Calculated properties

aluminum gallium niobium oxide (AlGaNb₂O₈) [Cm, No. 8]
functional: r2SCAN+D3(BJ)
remark: doubtful
electron effective mass: 1.47 electron masses

intermetallic MnIr₂ [Cmmm, No. 65], +1.2% uniaxial deformation along [010]
functional: SevenNet-l3i5 (machine-learned potential)
remark: without LO-TO splitting
highest zone-center phonon: 269 cm⁻¹

MoCoP [P-62m]
functional: GGA-PBEsol
volume: 12 Å³ per atom

strontium yttrium scandium oxide (Sr₄YSc₇O₁₆) [Pm, No. 6]
functional: GGA-PBEsol
longitudinal speed of sound in a polycrystal: 7.367 km/s
transverse speed of sound in a polycrystal: 4.168 km/s
elastic Debye temperature: 594.4 K

β-ZrSi [Cmcm], -1.2% uniaxial strain along [010]
functional: PET-OMat-S (machine-learned potential)
remark: without LO-TO splitting
highest zone-center phonon: 386 cm⁻¹

Mg3Y3IrSi2 [P-62m]
functional: GGA-PBEsol
formation energy: -0.7 eV per atom

lead cadmium tin telluride (Pb₂CdSnTe₄) [P2/m, No. 10]
functional: SCAN
volume: 32 Å³ per atom

HfTiFe10 [C2/m]
functional: r²SCAN
remark: doubtful
density: 8.602 g/cm³
mean distance to the nearest neighbour: 2.479 Å
lattice constant a: 8.279 Å
lattice constant b: 8.126 Å
lattice constant c: 4.955 Å
β of the conventional cell: 114.6 °

B₂SbAs [P4̄m2, No. 115]
functional: r²SCAN
mean lattice thermal conductivity at 300 K: 295.1 W/(m K)
lattice thermal conductivity across the c axis at 300 K: 339.8 W/(m K)
lattice thermal conductivity along the c axis at 300 K: 205.9 W/(m K)
mean lattice thermal conductivity at 300 K with a single isotope of each element: 403.4 W/(m K)

intermetallic TiCuZnAl [F4̄3m, No. 216], fixed TiPdZnAl cell
functional: HSE
density of states within about 0.2 eV of the Fermi level: 0.372 states/eV per atom
mean Fermi velocity: 4.628 10⁵ m/s

AlBAs2 [Pmn21]
functional: r²SCAN
highest zone-centre vibration of the computed cell: 607.1 cm⁻¹

ordered Ga₀.₄Al₀.₆N [R3m, No. 160]
functional: GGA-PBEsol
remark: without LO-TO splitting
highest zone-center phonon: 824 cm⁻¹

KPbSeI [R3m, No. 160]
functional: r²SCAN
calculated band gap: 2.5 eV

ordered Si₀.₅Ge₀.₂₅Sn₀.₂₅ [Cm, No. 8], -0.5% uniaxial deformation along [010]
functional: HSE
calculated smallest direct gap: 0.631 eV
energy relative to the unstrained cell: 0.237 meV/atom
uniaxial stress, positive in tension: -0.616 GPa

ordered HgSe₀.₇₅Te₀.₂₅ [R3m, No. 160], +2.4% (112̄0) biaxial strain
functional: LDA
remark: without LO-TO splitting
highest zone-center phonon: 173 cm⁻¹

MgHfPtPd [F-43m]
functional: HSE
calculated band gap: 0.0 eV

calcium ruthenium cobalt arsenide (CaRuCoAs₂) [I4̄m2, No. 119]
functional: r2SCAN+SOC
calculated band gap: 0.0 eV

intermetallic Ca₂YCu₃ [P4/mmm, No. 123], fixed Ca₂YZn₃ cell
functional: HISS
density of states within about 0.2 eV of the Fermi level: 0.656 states/eV per atom

ZnTiN2 [I-42d]
functional: PBEsol+DMFT
largest lasting moment of a d shell in the paramagnet: 0.000 μB
largest instantaneous moment of a d shell: 1.339 μB

intermetallic NiPdGaAl [F4̄3m, No. 216]
functional: optB88-vdW
formation energy: -0.5 eV per atom

Cs₂AgBiBr₆ (caesium silver bismuth bromide) [Fm3̄m, No. 225], +1% (001) biaxial strain
functional: r²SCAN
volume: 37 Å³ per atom

Ni2B [I4/mcm], +2.4% uniaxial strain along [001], other dimensions held
functional: r²SCAN
lowest optical phonon at the zone centre (negative if imaginary): 133.5 cm⁻¹

FeB (iron monoboride) [Cmcm, No. 63]
functional: r2SCAN+rVV10
density of states within about 0.2 eV of the Fermi level: 0.468 states/eV per atom
mean Fermi velocity: 3.902 10⁵ m/s
spin polarisation near the Fermi level: -48.64 %
largest spin moment on one atom: 2.036 μB
experiment: FeB (Pnma): ordered moment 1.1 μB (for Fe, 4 K, magnetisation)

In₂SbN [P4̄m2, No. 115]
functional: HSE
density of states within about 0.4 eV of the Fermi level: 0.373 states/eV per atom